compound; symmetry; case; expt.; method; mean atomic volume [A^3/atom]
CsCl-type YRh; -; -; volume = 19.77 Å³/atom (diffraction); r²SCAN; 20.0
tin monoselenide; P63/mmc; -; SnSe (Fm-3m): volume = 27.27 Å³/atom (diffraction); r²SCAN; 27.7
Sc4AlN5; R-3m; -; -; r²SCAN; 10.8
Mg2PbSn2S5; I4/mmm; +2% biaxial strain in the (001) plane; -; GGA-PBE; 23.8
GeSiC2; P-6m2; uniaxially strained by +0.5% along [0001]; -; PBE+D3(BJ); 14.5
wurtzite tin carbide; P63mc; (0001) plane strained biaxially by +0.75%; -; GGA-PBEsol; 16.2
GaAl3O6; Cm; (100) plane strained biaxially by -2%; -; GGA-PBE; 9.8
Sc2AlGa3N6; Cm; P = 6 GPa; -; GGA-PBE; 9.9
rock-salt CsCl; Fm-3m; -; volume = 43.24 Å³/atom (diffraction); GGA-PBE; 45.0
WMo; Ama2; -; -; r²SCAN; 16.1
fluorite-type nickel disilicide; -; P = 3 GPa; NiSi2 (Fm-3m) at ambient pressure: volume = 13.17 Å³/atom (diffraction); RPBE; 13.5
demicheleite-(Br) (BiSBr); Pnma; +2.4% uniaxial strain along [010]; unstrained BiSBr (Pnma): volume = 26.00 Å³/atom (diffraction); PBE+D3(BJ); 26.9
Zn2SSe; P-4m2; -; -; PET-MAD-S 1.6+D3(BJ) (machine-learned potential); 20.8
In2GaAl2P5; R3m; uniaxially strained by +1.2% along [1-100]; -; SevenNet-l3i5 (machine-learned potential); 23.0
Sn3GeO8; P2; uniaxially strained by +1% along [010]; -; MACE-MPA-0 (machine-learned potential); 11.6
Zr2CSi; Pmmn; -; -; r²SCAN; 16.3
defect chalcopyrite CdGa2Se4; I-4; -1% biaxial strain in the (001) plane; unstrained CdGa2Se4 (I-4): volume = 25.28 Å³/atom (diffraction); SevenNet-l3i5 (machine-learned potential); 26.9
SiGe; P3m1; -; -; LDA; 20.9
K2SbNbO6; P4/mmm; P = 20 GPa; -; PET-MAD-S 1.6+D3(BJ) (machine-learned potential); 11.5
MoCo9; P-6m2; -; -; SevenNet-0 (machine-learned potential); 11.6
AgCu5Al6; Pmmm; -; -; GGA-PBEsol; 13.6
Ge3TiO8; C2/m; -; -; SevenNet-l3i5+D3(BJ) (machine-learned potential); 9.8
rock-salt aluminum arsenide; -; -; AlAs (F-43m): volume = 22.67 Å³/atom (diffraction); GGA-PBEsol; 18.1
Ge3Si5; Cm; uniaxially strained by +3% along [100]; -; PET-OMAD-S (machine-learned potential); 21.3